Calculated properties

- ilmenite-type MgGeO3, Na incorporated on the Mg sublattice, 1 out of 8: r2SCAN computed max. energy gap near EF 4.678 eV, computed highest occupied to lowest unoccupied eigenvalue gap 0.000 eV [experiment: undoped MgGeO3 (Pbca): optical gap 5.68 eV (polycrystal, 295 K, diffuse reflectance)]